DFT results

Q: What does DFT (r2SCAN) give for Sc<sub>4</sub>GaSnC<sub>2</sub> (No. 187)?
A: The absorptive part of the interband relative permittivity at 0.5 eV is 6.7, the absorptive part of the interband relative permittivity at 0.75 eV is 17, the absorptive part of the interband relative permittivity at 1 eV is 14, the absorptive part of the interband relative permittivity at 1.25 eV is 19, the absorptive part of the interband relative permittivity at 1.5 eV is 20 and the absorptive part of the interband relative permittivity at 2 eV is 15.

Task: estimate the DFT (r2SCAN) result for TbPS (No. 62).
Answer: C44 45.7 GPa, C55 46.0 GPa and C66 49.9 GPa

Task: estimate the DFT (r2SCAN) result for Cu<sub>2</sub>Au<sub>3</sub>In (No. 65).
Answer: product of resistivity and electron mean free path along the least favourable axis 9.62 ×10⁻¹⁶ Ω m²

Task: estimate the DFT (r2SCAN) result for YV<sub>6</sub>Sn<sub>6</sub> (No. 191) (remark: metallic, and in good metals electrons carry most of the heat).
Answer: K/μ 1.46, longitudinal wave speed c<sub>L</sub> 5.67 km/s, transverse elastic wave velocity v<sub>t</sub> 3.39 km/s, v<sub>m</sub> 3.75 km/s, Debye temperature 423 K and minimum lattice thermal conductivity 0.99 W/(m·K)
When YV6Sn6 (P6/mmm) is measured, the Debye temperature is 400 K (single crystal, calorimetric, T^3 term of low-temperature heat capacity in 30 kOe).